First-principles data

formula, symmetry, case, theory, remark, result, measured
TiOsGa2, F-43m, -, BEEF-vdW, -, atomic volume 15.0 Å³/atom, -
Ge3Sc2Se2Te4, "R3m, No. 160", -, rVV10, -, frequency of the lowest Γ-point optical mode (negative values denote imaginary frequencies) 24.94 1/cm, -
BaLa2ZnSe5, "I4/mcm, No. 140", -, SG4, -, enthalpy of formation -1.73 eV atom⁻¹, -
YNiP, "P6_3/mmc, No. 194", -, PET-OMat-S (machine-learned potential), -, frequency of the lowest Γ-point optical mode (negative values denote imaginary frequencies) 124.2 1/cm, -
AgInSe2, "R-3m, No. 166", -1.5% [1-100] uniaxial strain, DFT (r2SCAN), -, cell length a 3.924 Å; lattice parameter c 20.01 Å; density 7.040 g cm⁻³; mean NN distance 2.784 Å; shortest Se nearest-neighbour distance 2.759 Å; longest Se bond length in the first coordination shell 2.870 Å, "AgInSe2 (α-NaFeO2 type, R-3m): a = 3.947, c = 19.884 Å (300 K, high-pressure phase, metastable at 1 bar); unstrained AgInSe2 (chalcopyrite, I-42d): density 5.81 g/cm³ (X-ray)"
LiInMn2Sn2, "Imma, No. 74", -, BEEF-vdW, -, magnetic moment per atom 1.11 μB/atom, -
Ag2Zn2In2TeSe5, P1, -, mBEEF, doubtful: it includes the strain energy of another functional's geometry, enthalpy of formation -0.51 eV atom⁻¹, -
CrCu5, "P4/mmm, No. 123", in the CrNi5 lattice, r2SCAN+rVV10, -, electronic density of states near the Fermi level (within about 0.2 eV) 0.488 states/eV per atom, -
pyrite PdSe2, -, +2.25% isotropic strain within the (001) plane, DFT (PBEsol), -, density 7.408 g cm⁻³; mean NN distance 2.477 Å; longest Se bond length in the first coordination shell 2.621 Å, "unstrained PdSe2 (distorted pyrite-type orthorhombic, Pbca): density 6.77 g/cm³"
NaTe, P63/mmc, on the lattice of NaSe, hybrid DFT (HSE06), -, theoretical bandgap energy 0.95 eV, -
Ag2CuAl, Imm2, -, hybrid DFT (HSE06), -, theoretical bandgap energy 0.00 eV, -
ZnCdOS, "Cc, No. 9", -, PBEsol+D3(BJ), doubtful: it includes the strain energy of another functional's geometry, enthalpy of formation -0.96 eV atom⁻¹, -
ε-TiO, -, +3% isotropic strain within the (0001) plane, DFT (r2SCAN), -, atomic volume 10.7 Å³/atom, unstrained TiO (Fm-3m): volume 9.89 Å³/atom (diffraction)
La2Au2SbP, "P3m1, No. 156", -, TM, -, electronic density of states near the Fermi level (within about 0.2 eV) 0.423 states/eV per atom, -
Cd2HgTe3, P3m1, -, DFT-LDA, -, atomic volume 32.8 Å³/atom, -
MgIn2PbCl6, R3, -, DFT (r2SCAN), -, theoretical lowest direct bandgap 3.598 eV, -
Ta6GeSi2, "P-62m, No. 189", -, HSEsol, -, electronic density of states near the Fermi level (within about 0.2 eV) 0.685 states/eV per atom, -
TaNbN, "P4/nmm, No. 129", -, HISS+SOC, -, theoretical bandgap energy 0.00 eV, -
LiCuP2, "C2/m, No. 12", -, DFT (r2SCAN), -, enthalpy of formation -0.24 eV atom⁻¹, -
LiAgTa2Se6, "R3, No. 146", -, DFT (PBEsol), -, frequency of the lowest Γ-point optical mode (negative values denote imaginary frequencies) 42.76 1/cm, -
Zn4SeS2Te, "Cm, No. 8", "+3.6% [100] uniaxial strain, lateral dimensions fixed", hybrid DFT (HSE06), -, mean NN distance 2.439 Å; shortest Se nearest-neighbour distance 2.474 Å; longest Se bond length in the first coordination shell 2.583 Å, -
NbW3VC5, P3m1, -, DFT-LDA, -, theoretical bandgap energy 0.00 eV, -
Ga2AlB2N5, R3m, -, PET-OMAD-S (machine-learned potential), -, enthalpy of formation -0.74 eV atom⁻¹, -
Ir5Ni, P4/mmm, -, hybrid DFT (HSE06), without LO-TO splitting, highest phonon wavenumber at q = 0 (without LO–TO splitting) 271 1/cm, -